DFT results

Within HSE06 hybrid DFT, the GaCr$_2$C(11$\bar{2}$0) surface (R$\bar{3}$m) (7.1 Å film) is found to have a density of states N(E) averaged over approximately E$_F$ ± 0.2 eV of 0.213 states/eV per atom, a spin polarisation of the electronic states near the Fermi level of 7.83 % and a highest spin moment of any atom of 2.747 μ_B.

Within HSE06 hybrid DFT, the Ge(110) surface (P4$_2$/mnm) (9.2 Å film, hydrogen-capped) is found to have a theoretical E$_g$^dir of 2.155 eV and an E$_{surf}$ with the bulk solid and H$_2$ molecules as reference states of 0.279 J/m^2.

A F atom occupying an O lattice site (site 2 of 6) in NbTiLaO$_6$ (C2) (1 in 24) was studied in r2SCAN+D3(BJ)-ATM (remark: doubtful: it includes the strain energy of another functional's geometry), where its substitutional energy equals 0.1 eV.

the NiMo$_4$Ta$_5$(110) surface (P4/mmm) (6.8 Å film) was studied in HSE06 hybrid DFT, where its density of states N(E) averaged over approximately E$_F$ ± 0.2 eV equals 0.688 states/eV per atom.

A freestanding sheet of Hf$_5$SSe$_8$Te (Cm) (2 layers) was studied in HSE03, where its theoretical E$_g$^dir equals 1.536 eV.

Within r2SCAN+rVV10, the Ni$_3$V(10$\bar{1}$0) surface (P6$_3$/mmc) (8.5 Å film) is found to have an electron work function of 4.9 eV.

In the lab, GeSe (orthorhombic layered, Pnma) shows an ionisation energy of 5.12 eV ((100) face, UPS). The (100) surface of GeSe (Imm2) (11.3 Å film) was studied in DFT (PBEsol), where its ionization potential equals 5.1 eV.

A Zn atom occupying a Cr lattice site (4-fold site) in Cr$_5$CuSe$_8$ (I$\bar{4}$m2) (1 in 10) was studied in PET-OMat-S (machine-learned potential), where its substitutional energy equals -1.0 eV.